χ-WCo3 (-1.2% biaxial strain in the (0001) plane) was studied in PET-OMat-S (machine-learned potential), where its volume per atom equals 11.3 Å³/atom. In experiments on unstrained WCo3 (P63/mmc), the volume is 11.69 Å³/atom (diffraction).

KBaI2Br (Pmmm) (at 1.5 GPa, started as P21/m) was studied in r²SCAN, where its volume per atom equals 39.6 Å³/atom.

VS3 (P-1) was studied in r2SCAN+D3(BJ), where its volume per atom equals 17.6 Å³/atom.

orthorhombic ZrGe (Pnma) (at 2 GPa) was studied in r²SCAN, where its volume per atom equals 18.5 Å³/atom.

Within MACE-MPA-0 (machine-learned potential), orthorhombic Sn5Pb2Si3 (Imm2) (-0.5% biaxial strain in the (001) plane) (remark: doubtful: it relaxed to a cell whose proportions differ from the given one's by over 8%) is found to have a volume per atom of 31.6 Å³/atom.

rhombohedral Ga3Al2PSb4 (R3m) (-2.4% uniaxial strain along [11-20]) was studied in r²SCAN, where its volume per atom equals 27.1 Å³/atom.

Within MS-PBEl, AlInCr2O8 (P-3m1) is found to have a volume per atom of 15.4 Å³/atom.

rhombohedral TiVN2 (R-3m) (+2.4% uniaxial strain along [11-20]) was studied in r²SCAN, where its volume per atom equals 9.2 Å³/atom.

Within GGA-PBEsol, trigonal Zn6Se5Te (P-3m1) is found to have a volume per atom of 19.1 Å³/atom.

Within LDA, CsCaP (P4/nmm) is found to have a volume per atom of 32.0 Å³/atom.

BaAl2SnO6 (P4/mmm) was studied in GGA-PBEsol, where its volume per atom equals 10.7 Å³/atom.

Within PET-OMat-S (machine-learned potential), trigonal TiAg4Cu5 (P3m1) is found to have a volume per atom of 14.9 Å³/atom.

Within r²SCAN, tetragonal PdNi3 (I4/mmm) is found to have a volume per atom of 11.7 Å³/atom.

Within PET-OMAD-S (machine-learned potential), tetragonal La2PdCu (P4/mmm) is found to have a volume per atom of 23.4 Å³/atom.

PtS2 (R-3m) (at 4 GPa) was studied in r2SCAN+D3(BJ), where its volume per atom equals 20.1 Å³/atom. Experimentally, PtS2 (P-3m1) at ambient pressure has a volume of 18.26 Å³/atom (diffraction).

Within HISS, tetragonal ScIrFeB2 (I-4m2) is found to have a volume per atom of 11.5 Å³/atom.

Within r2SCAN+D3(BJ), SiS2 (C2/m) is found to have a volume per atom of 17.0 Å³/atom. Measurements on SiS2 (I-42d) find a volume of 21.34 Å³/atom (diffraction).

B6NP4As (P3m1) (at 10 GPa) was studied in GGA-PBEsol, where its volume per atom equals 10.4 Å³/atom.

Within OFR2, trigonal CsHgGaF6 (P312) is found to have a volume per atom of 19.3 Å³/atom.

SiGeS4 (P-3m1) was studied in rVV10, where its volume per atom equals 19.5 Å³/atom.

hexagonal Mn3ZnC2 (P6_3/mmc) (spins ferromagnetic) was studied in HSE06 (remark: doubtful), where its volume per atom equals 11.0 Å³/atom.

tetragonal MgAu2SnS4 (P-42m) was studied in OFR2, where its volume per atom equals 23.1 Å³/atom.

Within CHGNet 0.3.0 (machine-learned potential), monoclinic AlInBi4Se8 (P2/m) (-2% uniaxial strain along [100]) is found to have a volume per atom of 27.2 Å³/atom.

Within GGA-PBEsol, tetragonal LuScCu2O2Se2 (P4mm) is found to have a volume per atom of 14.9 Å³/atom.